Simulation summary

r²SCAN with the coupling to phonons predicts that Ni<sub>4</sub>ZrScB<sub>4</sub>C<sub>2</sub> (P4mm) (spin-orbit: if heavy) has a Sommerfeld constant from r2SCAN with any spin-orbit coupling correction included of 22.35 mJ/(mol K²). r2SCAN meta-GGA predicts that HfPtO<sub>4</sub> (Imma) has an energy relative to competing phases of 49 meV per atom. r²SCAN+rVV10 gives Sr3SbO (Pm-3m) a mass density of 5.09 g/cm³, an energy relative to competing phases of 135 meV per atom, an atomisation energy per atom of 4.06 eV/atom and an electronic density of states at the Fermi level N(E<sub>F</sub>) of 0.50 per eV per atom. r2SCAN meta-GGA gives Ir<sub>2</sub>Rh<sub>3</sub>Sr<sub>2</sub>B<sub>4</sub> (Fmmm) a ΔH<sub>f</sub> of -0.62 eV/atom. r2SCAN meta-GGA gives Ir7Al (Fm-3m) a K<sub>0</sub> of 344 GPa. DFT (PBEsol) predicts that Ti4MoCN4 (I4/mmm) has a net magnetization of 0.00 μB per atom. HSE06, with r²SCAN's spin-orbit correction gives Al<sub>8</sub>Bi<sub>8</sub>SrBa<sub>15</sub>O<sub>48</sub> (F-43m) (wavelength: 580, thickness: 500, diameter: 5, bias: 0, gap: HSE06, bands: semilocal) a calculated bandgap of the photodiode absorber of 1.27 eV. r²SCAN+rVV10 predicts that SnPtTe (Pca2<sub>1</sub>) (temperature: 300) has a lattice thermal conductivity along the most conductive direction at 300 K (BTE, r2SCAN) of 11.07 W/m·K, an isotropic average of the lattice thermal conductivity tensor at 300 K without isotopic disorder (phonon Boltzmann equation, r2SCAN meta-GGA) of 10.42 W/m·K, a four-phonon scattering fraction for heat-carrying modes at 300 K from the Boltzmann transport equation with r2SCAN of 3.5 %, a phonon mean free path at 50% cumulative lattice thermal conductivity at 300 K (BTE, r2SCAN) of 97.9 nm, a κ<sub>L</sub> along a at 300 K (BTE, r2SCAN) of 10.21 W/m·K and a r2SCAN lattice thermal conductivity κ<sub>L</sub> in the b direction at 300 K from the phonon Boltzmann equation of 9.28 W/m·K. r2SCAN meta-GGA predicts that TiMo2C2 (P-3m1) has a ΔH<sub>f</sub> of -0.51 eV/atom. r2SCAN meta-GGA gives CoFe<sub>2</sub> (P4/mmm) a calculated E<sub>g</sub> of 0.00 eV. r2SCAN meta-GGA gives the (112) surface of Sc2PdGa8 (P4/mmm) a specific surface energy of 0.95 J/m2. r2SCAN meta-GGA gives CuBiTe<sub>2</sub> (P3m1) a net magnetization of 0.00 μB per atom. rev-vdW-DF2 gives Sn<sub>2</sub>MgF<sub>6</sub> (Pmn2<sub>1</sub>) a mean atomic volume of 15.6 Å3/atom. r2SCAN meta-GGA gives PdAs<sub>2</sub>O<sub>6</sub> (P-31m) a ΔH<sub>f</sub> of -1.09 eV/atom. r2SCAN meta-GGA predicts that Ba2Sr2AsPH2 (P21) has an electronic contribution to the dielectric constant from r2SCAN of 6.71. r2SCAN meta-GGA predicts that a Ba<sub>3</sub>SiO<sub>5</sub>(112) slab (I4/mcm) (remark: may be polar) has a specific surface energy of 1.47 J/m2. r2SCAN meta-GGA gives KLiO2 (P63/mmc) a mean atomic volume of 12.7 Å3/atom. r²SCANh gives La2MoO6 (I41/acd) a mean atomic volume of 14.9 Å3/atom. As measured, La2MoO6 (I-42m) has a volume of 14.85 Å³/atom (diffraction). r2SCAN meta-GGA predicts that LaCd2 (P6/mmm) has a mass density of 7.53 g/cm³, an energy relative to competing phases of -41 meV per atom, an atomisation energy per atom of 2.44 eV/atom and an electronic density of states at the Fermi level N(E<sub>F</sub>) of 0.69 per eV per atom. r2SCAN meta-GGA gives CeCmO4 (R-3m) a mean atomic volume of 13.3 Å3/atom. HSE06, on the structure from r²SCAN+U, of the electrons alone, at long wavelengths predicts that MnSrO<sub>3</sub> (Pm-3m) has a n<sub>max</sub> − n<sub>min</sub> of 0.000 and a real part of the refractive index of 2.697. r²SCAN+rVV10 predicts that the (110) surface of Li3SnGe2 (Cmcm) (remark: perhaps lowered by a distortion) has a specific surface energy of 0.52 J/m2. r2SCAN meta-GGA gives ZnCdTeS (Pmm2) (temperature: 300) a lattice thermal conductivity along the most conductive direction at 300 K (BTE, r2SCAN) of 7.59 W/m·K, an isotropic average of the lattice thermal conductivity tensor at 300 K without isotopic disorder (phonon Boltzmann equation, r2SCAN meta-GGA) of 7.04 W/m·K, a four-phonon scattering fraction for heat-carrying modes at 300 K from the Boltzmann transport equation with r2SCAN of 24.5 %, a phonon mean free path at 50% cumulative lattice thermal conductivity at 300 K (BTE, r2SCAN) of 100.9 nm, a κ<sub>L</sub> along a at 300 K (BTE, r2SCAN) of 7.34 W/m·K and a r2SCAN lattice thermal conductivity κ<sub>L</sub> in the b direction at 300 K from the phonon Boltzmann equation of 7.59 W/m·K. r²SCAN+D4 predicts that AlSiSe (R-3m) has a net magnetization of 0.00 μB per atom. r2SCAN meta-GGA predicts that Ni<sub>5</sub>CoFe<sub>4</sub> (P4/m) has a ΔH<sub>f</sub> of -0.11 eV/atom. phonons alone in r²SCAN, at 300 K gives Ti<sub>9</sub>Si<sub>7</sub> (I-42m) (spin-orbit: if heavy) an intrinsic (phonon-limited) resistivity ρ<sub>e</sub>-ph at T = 300 K (r²SCAN plus SOC correction, if any) of 57.10 micro-ohm cm and an electronic mean free path ℓ at T = 300 K from r²SCAN, with any spin–orbit coupling correction included of 5.8 nm. r2SCAN meta-GGA gives a Ca<sub>4</sub>BaGe<sub>2</sub>N<sub>6</sub>(11-1) slab (C2/m) a specific surface energy of 0.95 J/m2. r2SCAN meta-GGA gives Tb3YN2 (P63/mmc) a mean atomic volume of 21.1 Å3/atom. r2SCAN meta-GGA predicts that a BeSiP<sub>2</sub>(100) slab (P-4m2) (remark: may be polar) has a specific surface energy of 1.39 J/m2. Boltzmann transport in two models of scattering (r²SCAN's bands fitted to HSE06's, without spin-orbit coupling) predicts that Bi3SbS6 (R-3m) (temperature: 900, bands: hse06, doping: 19) has a two-signed Seebeck coefficient S (T = 900 K) of 0.0 μV/K. Boltzmann equation in r²SCAN+rVV10, with Si's mass set to 118.7 gives MgSi<sub>2</sub>H<sub>2</sub>Br<sub>2</sub> (R-3m) (temperature: 300, mass of: Si, mass: 118.7) a κ-weighted median phonon MFP at 300 K with mass substitution on one element (Boltzmann transport, r2SCAN meta-GGA) of 16.1 nm. Boltzmann equation in PET-MAD, on a structure that the potential relaxed and DFT didn't gives InNaTe<sub>2</sub> (I-42d) (temperature: 300) a fractional contribution of the wave-like channel to κ<sub>ph</sub> at T = 300 K from the BTE using a machine-learning potential (MLP) of 16.03 %, a fractional four-phonon scattering rate Γ<sub>4</sub>/Γ<sub>tot</sub> of heat-carrying phonons at 300 K from the Boltzmann transport equation (BTE) using an ML interatomic potential of 25.5 %, a cutoff MFP giving half of the total lattice thermal conductivity at 300 K by the BTE with a machine-learned force field of 8.9 nm, a BTE-calculated a-axis lattice thermal conductivity κ<sub>L</sub> at T = 300 K using a machine learning potential (MLP) of 0.76 W/m·K, a κ<sub>L</sub> along b at 300 K (BTE, MLIP) of 0.76 W/m·K and a MLIP-based BTE lattice thermal conductivity along c at 300 K of 0.58 W/m·K.